First-principles data

Crystal	Symmetry	Case	Theory	Remark	Result	measured
AgHg$_2$InY$_4$	R$\bar{3}$m	-	PET-OMat-S (machine-learned potential)	-	second-order elastic constant C$_{44}$ 19.80 GPa; ν$_{VRH}$ 0.340; longitudinal sound velocity v$_l$ (polycrystalline) 3.313 km/s; transverse wave speed c$_T$ in a polycrystalline solid 1.629 km/s; Debye temperature (elastic) 184.6 K	-
AsEuPZn$_2$	P3m1	shear strain of +1.2% between the [11$\bar{2}$0] and [1$\bar{1}$00] directions	PBE	doubtful	DOS near E$_F$ (about ±0.2 eV) 0.363 states/eV per atom; spin polarization around the Fermi energy 84.92 %	-
Cl$_6$CuRb$_2$Sb	P$\bar{3}$m1	pressure: 4.5 GPa	MACE-MPA-0 (machine-learned potential)	-	average volume per atom 24.7 Å³/atom	-
Bi$_2$ClO$_4$Y	P4/mmm	[001] axis strained uniaxially by +0.75%	PBEsol	-	average volume per atom 16.6 Å³/atom	unstrained Bi2ClO4Y (P4/mmm): volume 16.46 Å³/atom (diffraction)
Ni$_3$Pt$_5$	Cmm2	-	MACE-MPA-0 (machine-learned potential)	-	average volume per atom 14.1 Å³/atom	-
HfZrTiSe6	P3m1	-	PBEsol	doubtful	DOS near E$_F$ (about ±0.2 eV) 0.469 states/eV per atom	-
BIn$_2$OZr$_4$	P$\bar{3}$m1	pressure: 8 GPa	PBE	-	total DOS at the Fermi energy 0.475 states/eV per atom	-
3R-molybdenum(IV) sulfide	R3m	-	LDA	-	average volume per atom 16.9 Å³/atom	volume 17.68 Å³/atom (diffraction)
HfO$_6$PbSr$_2$	P4/mmm	pressure: 6 GPa	HSE06	-	computed bandgap energy 3.75 eV	-
GaInO$_6$Y$_2$	P$\bar{6}$m2	(10$\bar{1}$0) biaxial strain, ε = +0.5%	PBEsol	-	c-axis length 11.87 Å; crystallographic density D$_x$ 5.748 g cm⁻³; mean NN distance 2.061 Å; smallest first-neighbour distance of indium 2.072 Å; longest In–X distance (X = first-shell neighbor) 2.133 Å; strain perpendicular to the (10$\bar{1}$0) plane -0.519 %	-
S$_2$SeTeZn$_4$	P3m1	-	PBE	doubtful: the gap is so narrow that the bands may be inverted	effective mass of electrons 0.11 mₑ	-
MgO$_2$Zn	Pmc2$_1$	-	PBE	-	minimum optical phonon frequency ω$_{min}$ at the Γ point (imaginary modes negative) 101.4 cm⁻¹; average electronic part of the relative permittivity 3.688	-
Ba$_2$I$_2$O	Cmmm	-	WC	-	computed E$_g$ (direct) 2.579 eV	-
4H-gold	P6$_3$/mmc	-	r2SCAN	-	DOS near E$_F$ (about ±0.2 eV) 0.274 states/eV per atom	-
tetragonal rutile vanadium dioxide	-	(001) biaxial strain, ε = -2%	PBEsol	-	average volume per atom 9.4 Å³/atom	unstrained VO2 (P42/mnm): volume 9.77 Å³/atom (diffraction)
NaNbO2	P3m1	-	PW91	-	average volume per atom 11.7 Å³/atom	NaNbO2 (P63/mmc): volume 11.01 Å³/atom (diffraction)